crystal, symmetry, system, functional, remark, result, expt.
high-temperature hexagonal Al₂BaO₄, -, -, DFT-PBEsol, -, energy of formation -3.08 eV/atom, "Al2BaO4 (P63): formation enthalpy = -2324 kJ/mol (298 K, Kubaschewski's thermochemical tables)"
KFeAs, P4/nmm, -, DFT-PBEsol, -, lattice constant a 3.844 Å; lattice constant c 10.49 Å, -
monoclinic Cu₂HgSe₃SnTe, "Cm, No. 8", -, hybrid DFT (HSE06), doubtful, calculated band gap 0.28 eV, -
trigonal Li₂N₂U (101̄1), "P3̄m1, No. 164", film 10.5 angstroms in thickness, DFT (LDA), -, work function 2.76 eV, -
cubic GaIrRuV (110), "F4̄3m, No. 216", film 6.4 angstroms in thickness, BEEF-vdW, doubtful: it includes the strain energy of another functional's geometry, surface energy 1.88 J/m2, -
rhombohedral Au₂BaSn, "R3̄m, No. 166", "point defect Cu_Au, site fraction 1/16", DFT (r2SCAN), -, lattice constant a 4.762 Å; lattice constant c 16.98 Å; mean distance from the doped site to its 10 nearest neighbours 3.101 Å; change in volume per atom -0.522 %, -
trigonal C₄Si₃Ti, "P3m1, No. 156", "vanadium on the titanium site (site 1 of 2), with 25% vanadium", PBEsol+DMFT, -, largest lasting moment of a d shell in the paramagnet 0.287 μB; largest instantaneous moment of a d shell 1.718 μB, -
orthorhombic HfN₂Zr, "Pmmn, No. 59", "point defect Na_Hf, site fraction 1/8", DFT-PBEsol, -, substitution energy 3.41 eV, -
hexagonal CrSi₂, -, -, rSCAN, doubtful: it includes the strain energy of another functional's geometry, energy of formation -0.23 eV/atom, formation enthalpy = -19.14 kcal/mol (298 K)
trigonal Hf₃S₅Te, "P31m, No. 157", "ultrathin sheet, 2-layer slab", DFT (LDA), -, mean electron mass 0.41 m_e, -
orthorhombic CHfN₂Nb₃, "Imm2, No. 44", -, DFT-PBEsol, without LO-TO splitting, top optical phonon 665 cm-1, -
cubic As₄Hf₄IrRh₃, "P4̄3m, No. 215", -, DFT-PBEsol, -, bulk modulus 171 GPa, -
BaVSn2F8, P-1, "(010) surface, 16.5 Å film", DFT (r2SCAN), -, surface energy 0.14 J/m2, -
IrB3, P63/mmc, "(11-20) surface, 4.4 Å film", DFT (r2SCAN), -, surface energy 2.09 J/m2, -
rhombohedral CaFe₂LaO₆, "R32, No. 155", "point defect V_Fe⁰, simulation box of 40 atoms", BEEF-vdW, -, net spin moment of the cell 24.48 μB; largest spin moment on one atom 3.094 μB, -
orthorhombic BCU (100), "Cmcm, No. 63", film 9.0 angstroms in thickness, DFT (r2SCAN), -, work function 3.36 eV, -